crystal & space group & system & method & remark & result & lab value \\
\hline
rhombohedral GdYP$_2$ & R$\bar{3}$m & - & PBEsol & - & unit cell dimension a 3.980 angstrom; length of lattice vector c 19.50 angstrom; density ρ 5.739 g/cm^3; average nearest-neighbor distance ⟨d$_{NN}$⟩ 2.812 angstrom; minimum distance from P to its nearest neighbors 2.809 angstrom; distance from P to its farthest first-shell neighbor 2.819 angstrom & - \\
cubic LuMn$_6$Se$_8$ & Fm$\bar{3}$m & +1% uniaxial deformation along [111] & PBEsol & not the ground state & unit cell dimension a 11.90 angstrom; density ρ 4.480 g/cm^3; average nearest-neighbor distance ⟨d$_{NN}$⟩ 2.510 angstrom; minimum distance from Se to its nearest neighbors 2.476 angstrom; distance from Se to its farthest first-shell neighbor 2.490 angstrom; mean transverse strain ε$_{trans}$ -0.404 % & - \\
monoclinic VOF$_2$ & C2/c & - & r²SCAN & - & unit cell dimension a 8.488 angstrom; lattice constant b 5.147 angstrom; length of lattice vector c 5.321 angstrom; density ρ 3.660 g/cm^3; average nearest-neighbor distance ⟨d$_{NN}$⟩ 1.865 angstrom; angle β between the conventional lattice vectors a and c 125.0 deg & VOF2 (phase not stated): density 3.396 g/cm³ (293 K, pycnometry) \\
monoclinic C$_8$H$_4$N$_2$ & P2$_1$/c & under an applied pressure of 4.5 GPa & HSE06+D3 & - & unit cell dimension a 3.521 angstrom; lattice constant b 6.939 angstrom; length of lattice vector c 10.82 angstrom; density ρ 1.645 g/cm^3; average nearest-neighbor distance ⟨d$_{NN}$⟩ 1.144 angstrom; minimum distance from H to its nearest neighbors 1.076 angstrom & C8H4N2 (P21/c): a = 3.868, b = 7.08, c = 12.127 Å (single crystal, 293 K, single-crystal diffraction, on the paper's own axes) \\
monoclinic Mg$_2$CdSe$_3$ & C2/m & - & r²SCAN & - & unit cell dimension a 20.39 angstrom; lattice constant b 3.922 angstrom; length of lattice vector c 6.801 angstrom; density ρ 5.154 g/cm^3; average nearest-neighbor distance ⟨d$_{NN}$⟩ 2.761 angstrom; angle β between the conventional lattice vectors a and c 109.5 deg & - \\
rhombohedral ordered Ni$_3$Si$_{0.5}$Ge$_{0.5}$ & R$\bar{3}$m & +1% uniaxial deformation along [0001] & r²SCAN & - & unit cell dimension a 4.939 angstrom; length of lattice vector c 24.49 angstrom; density ρ 8.722 g/cm^3; average nearest-neighbor distance ⟨d$_{NN}$⟩ 2.453 angstrom; minimum distance from Ni to its nearest neighbors 2.449 angstrom; distance from Ni to its farthest first-shell neighbor 2.532 angstrom & - \\
monoclinic C$_5$H$_6$O$_2$ & P2$_1$/c & - & r2SCAN+D3(BJ) & - & unit cell dimension a 8.854 angstrom; lattice constant b 10.70 angstrom; length of lattice vector c 11.22 angstrom; density ρ 1.470 g/cm^3; average nearest-neighbor distance ⟨d$_{NN}$⟩ 1.116 angstrom; angle β between the conventional lattice vectors a and c 123.5 deg & a = 9.1 Å (single crystal, 163 K, single-crystal X-ray diffraction, on the paper's own axes) \\
cubic BaCaRuAlO$_6$ & F$\bar{4}$3m & - & HSE06 & not the ground state & unit cell dimension a 7.722 angstrom; density ρ 5.791 g/cm^3; average nearest-neighbor distance ⟨d$_{NN}$⟩ 2.085 angstrom & - \\
CaInSn & P63/mmc & at 1 GPa & r²SCAN & - & unit cell dimension a 5.141 angstrom; length of lattice vector c 6.907 angstrom; density ρ 5.748 g/cm^3; average nearest-neighbor distance ⟨d$_{NN}$⟩ 3.123 angstrom; minimum distance from Sn to its nearest neighbors 2.968 angstrom; distance from Sn to its farthest first-shell neighbor 3.454 angstrom & - \\
monoclinic Y$_5$HfN$_6$ & C2/m & under an applied pressure of 10 GPa & r²SCAN & - & unit cell dimension a 5.811 angstrom; lattice constant b 10.06 angstrom; length of lattice vector c 5.806 angstrom; density ρ 7.339 g/cm^3; average nearest-neighbor distance ⟨d$_{NN}$⟩ 2.310 angstrom; minimum distance from N to its nearest neighbors 2.266 angstrom & - \\
trigonal ordered Ti$_{1.5}$Zr$_{0.5}$BiP & P$\bar{3}$m1 & P3m1 atomic arrangement with 4% mixed pairs & r²SCAN & doubtful: a label or description may not fit the structure that was computed & unit cell dimension a 3.724 angstrom; length of lattice vector c 26.11 angstrom & - \\
rhombohedral Y$_3$AlO$_6$ & R3 & under an applied pressure of 3 GPa & PBEsol & - & unit cell dimension a 5.499 angstrom; length of lattice vector c 14.00 angstrom; density ρ 5.296 g/cm^3; average nearest-neighbor distance ⟨d$_{NN}$⟩ 2.016 angstrom; minimum distance from Al to its nearest neighbors 1.924 angstrom; distance from Al to its farthest first-shell neighbor 1.964 angstrom & - \\